monoclinic InGaAl8As4P6 [Pm] by GLLB-SC (remark: doubtful) → mean electron mass 0.34 electron masses
orthorhombic Zr2PdSi2 [Immm], under 6 GPa by GGA-PBEsol → volume 16 Å³ per atom
PbS [Cmcm], at 6 GPa by rev-vdW-DF2 → onset of strong absorption (10 per μm) 1.582 eV, reflectance at 589 nm 49.79 %, refractive index at 589 nm 5.261, refractive index at 193 nm 1.031, extinction coefficient at 193 nm 2.139 [lab value: PbS (Fm-3m) at ambient pressure: refractive index 3.91 (average index)]
TiAg8 [I4/mmm] by r²SCAN → net moment 0.2 μB per atom
hexagonal SrHOCl [P6_3mc], +2.25% equibiaxial strain in (11-20) by HSE06+BSE → binding energy of the lowest direct exciton 0.825 eV, energy of the lowest bright exciton 5.585 eV, refractive index at 589 nm with excitons 1.759
ZnPo [P63mc], +2% biaxial strain in the (0001) plane by BLYP → volume 36 Å³ per atom [lab value: unstrained ZnPo (F-43m): volume 31.39 Å³/atom (diffraction)]
orthorhombic PbZn3S2Se2 [Pmm2] by GGA-PBEsol → computed band gap 0.8 eV
monoclinic In5BN5As [Cm] by GGA-PBEsol → density of states within about 0.4 eV of the Fermi level 0.089 states/eV per atom
trigonal MoW3S7Te [P3m1] by rVV10 → elastic constant C33 57.61 GPa, elastic constant C44 14.28 GPa, Poisson's ratio (Hill average) 0.234
orthorhombic ZnNi5 [Cmmm], -3% uniaxial strain parallel to [100] by r²SCAN → net moment 0.4 μB per atom
Mg2Ge3ZnS6 [P2/m] by r²SCAN → mean distance from the Ge site to its 6 nearest neighbours 2.636 Å
tetragonal PbHg4S3Te2 [I4/mmm] by r²SCAN → volume 25 Å³ per atom
triclinic C9H8ClNO3 [P-1], under 1.5 GPa by DFT-LDA (remark: doubtful) → hole mass (harmonic mean over directions) 4.472 m_e
tetragonal Co2Pt2PdNi [P4mm], +0.75% equibiaxial strain in (001) by GGA-PBEsol → density of states within about 0.2 eV of the Fermi level 1.132 states/eV per atom, spin polarisation near the Fermi level -61.38 %, largest spin moment on one atom 1.901 μB, energy relative to the unstrained cell 1.521 meV/atom, mean in-plane stress, positive in tension 2.422 GPa
rhombohedral Sr2AgO2I [R-3m] by SCAN → energy of formation -2.1 eV per atom
Co2NiIr2Al5 [P-1], C2/m order by GGA-PBEsol → density of states within about 0.4 eV of the Fermi level 0.442 states/eV per atom, spin polarisation near the Fermi level -0.36 %, largest spin moment on one atom 0.339 μB, energy relative to the Cm order -2.532 meV/atom
LaIrCu [Imma] by DFT-LDA → computed band gap 0.0 eV
hexagonal CdCN2 (cadmium cyanamide) [P6_3/mmc] by PET-OMat-S (machine-learned potential) (remark: without LO-TO splitting) → top optical phonon 2233 cm⁻¹
hexagonal ZrTe2 (zirconium ditelluride) [P6_3mc], [11-20] axis strained by +3.6%, remaining dimensions unchanged by OFR2 → density of states within about 0.2 eV of the Fermi level 0.247 states/eV per atom
cubic TaNiAgAl [F-43m] by HSE → volume 15 Å³ per atom
tetragonal Ni5GaP [P4/mmm] by DFT-LDA → density of states within about 0.2 eV of the Fermi level 0.170 states/eV per atom
Co2Pd2Ni3 [Imm2] by EAM (force field) → lowest optical phonon at the zone centre (negative if imaginary) 58.70 cm⁻¹
FeGa3 [P42/mnm], +4.5% shear strain between [100] and [001] by r²SCAN → mean electron mass 0.97 electron masses
tetragonal VRuCoAl [P4mm] by r²SCAN → longitudinal speed of sound in a polycrystal 6.898 km/s, transverse speed of sound in a polycrystal 3.906 km/s, elastic Debye temperature 556.0 K
cubic CaLi [Pm-3m] by r²SCAN → bulk modulus 17 GPa
tetragonal HfMnSb [P4/nmm] by WC → density of states within about 0.2 eV of the Fermi level 0.557 states/eV per atom
HfVO4 [P-421m] by PBEsol+SOC → net moment 0.2 μB per atom
tetragonal Ba2SrRuS6 [I4/m], under 3 GPa by GGA-PBEsol → net moment 0.0 μB per atom
monoclinic W2SSe3 [Cm] by r2SCAN+D3(BJ) → volume 20 Å³ per atom
Sc3AlN4 [Cmmm] by r²SCAN → density 4.220 g/cm³, mean distance to the nearest neighbour 2.178 Å
rhombohedral CdZn5S4Te2 [R3] by GGA-PBEsol (remark: doubtful) → mean electronic relative permittivity 7.082, long-wavelength refractive index (mean over directions) 2.661
hexagonal MgYAg2 [P6_3/mmc] by r2SCAN+rVV10 → density of states within about 0.2 eV of the Fermi level 0.690 states/eV per atom